Within PET-OMat-S (machine-learned potential), rhombohedral ordered In0.8Ga0.2P0.2As0.8 (R3m) (-1.2% uniaxial strain along [0001]) is found to have a strain energy E_s of 1.084 meV atom⁻¹ and a stress along the uniaxial loading direction (positive for tension) of -1.066 GPa.
Within PBEsol, phenacite-type Ge3N4 (+1% biaxial strain in the (0001) plane) is found to have a volume per atom of 12.6 A^3/atom.
rhombohedral IrCoSi4 (R-3m) was studied in MACE-MPA-0 (machine-learned potential), where its volume per atom equals 14.3 A^3/atom.
Within PBEsol, tetragonal GeO2 (I4_1/amd) (remark: without LO-TO splitting) is found to have a highest phonon wavenumber at q = 0 (without LO–TO splitting) of 797 cm⁻¹. Experiment gives GeO2 (rutile-type, P42/mnm) a highest zone-centre phonon of 873 cm⁻¹ (300 K, micro-Raman spectroscopy).
Within revTPSS, tetragonal TiSiGeNbO8 (I-4m2) is found to have a DOS within ~0.4 eV of E_F of 0.229 states/eV per atom, a spin polarization around the Fermi energy of 73.92 % and a maximum site-projected spin moment of 0.701 Bohr magnetons.
monoclinic PdCu4Al4Sn (Cm) (+0.5% biaxial strain in the (001) plane) was studied in PBEsol, where its maximum first-shell bond length around aluminum equals 3.165 Å and its lattice strain Δd/d_0 of the (001) planes equals -0.543 %.
Within r²SCAN, monoclinic SnSi2Ge3 (Cm) (Cm order) is found to have an E_f of 0.06 eV/atom.
Within PET-OMat-S (machine-learned potential), rhombohedral Hf2CSi (R-3m) is found to have a volume per atom of 15.7 A^3/atom.
monoclinic SnSSe (P2/m) was studied in PBE0@PBE, where its theoretical VBM–CBM gap equals 2.01 eV. When SnSSe (alloy, P-3m1) is measured, the band gap is 1.59 eV (nanostructure, diffuse reflectance).
Within GW (G0W0 from PBEsol), monoclinic ordered W0.5Mo0.5STe (Cm) (-0.75% biaxial strain in the (100) plane) is found to have a theoretical E_g (direct) of 1.492 eV.
Within PBEsol, cubic ZrOS (P2_13) (+1.5% biaxial strain in the (001) plane) is found to have a volume per atom of 15.5 A^3/atom. Experimentally, unstrained ZrOS (P213) has a volume of 15.40 Å³/atom (diffraction).
Within MACE-MPA-0 (machine-learned potential), rhombohedral MoSiC2 (R3m) (remark: without LO-TO splitting) is found to have a highest phonon wavenumber at q = 0 (without LO–TO splitting) of 659 cm⁻¹.
hexagonal LuRe6Sn6 (P6/mmm) (-1.2% biaxial strain in the (0001) plane) was studied in PET-OMAD-S (machine-learned potential), where its strain energy E_s equals 6.675 meV atom⁻¹ and its average in-plane stress (tensile positive) equals -4.969 GPa.
Within PBEsol, rhombohedral CdCrSe2 (R3m) (+1% uniaxial strain along [11-20]) is found to have a mean ε_trans of -0.431 %.
Within PBE, tetragonal YPbPS (P4/mmm) (-4.5% biaxial strain in the (001) plane) is found to have a lattice strain Δd/d_0 of the (001) planes of 1.304 %.
Within PBE, a 2D sheet of SnSc2Te4 is found to have a mean nearest-neighbor separation of 2.971 Å, a vertical height h between the lowest and highest atoms of 10.68 Å, a lattice parameter a of 4.256 Å and an average Sc-site bond length (6 nearest neighbors) of 2.977 Å.
Within PBEsol, Ce2HfO6 (Immm) (+3% uniaxial strain along [100]) is found to have a theoretical VBM–CBM gap of 1.94 eV.
Within PBEsol, hexagonal SrHfCu10 (P6/mmm) (-0.75% biaxial strain in the (10-10) plane) is found to have a strain energy E_s of 1.255 meV atom⁻¹.
Within CHGNet 0.3.0 (machine-learned potential), tetragonal La4Ni3O8 (I4/mmm) is found to have a volume per atom of 13.8 A^3/atom. Measurements on it find a volume of 13.72 Å³/atom (diffraction).
Within PBEsol, tetragonal SmCo2Ge2 (I4/mmm) is found to have a DOS within ~0.2 eV of E_F of 2.039 states/eV per atom, a spin polarization around the Fermi energy of 73.45 % and a maximum site-projected spin moment of 5.373 Bohr magnetons.
Within PET-OMat-S (machine-learned potential), NbBGe2 (R3m) is found to have a volume per atom of 15.6 A^3/atom.
Within PBEsol, monoclinic ordered Hf1.5Zr1.5N2 (Cm) (-1% uniaxial strain along [001]) is found to have a DOS within ~0.2 eV of E_F of 0.450 states/eV per atom, a strain energy E_s of 1.228 meV atom⁻¹ and a stress along the uniaxial loading direction (positive for tension) of -2.905 GPa.
Within PET-MAD-S 1.6 (machine-learned potential), monoclinic SnGe2C3 (Cc) (P1 order) is found to have an isotropic shear modulus μ (Hill approximation) of 126.0 GPa, a VRH Young's modulus of 300.7 GPa, a highest Gamma-point phonon wavenumber of the calculated cell of 737.4 cm⁻¹ and an energy difference ΔE with respect to the Imm2 ordered configuration of -0.806 meV atom⁻¹.
Within optB88-vdW, dolomite-type CaB2SnO6 (at 3 GPa) (remark: doubtful) is found to have a directional harmonic mean hole mass ⟨1/m_h*⟩⁻¹ of 2.921 m₀.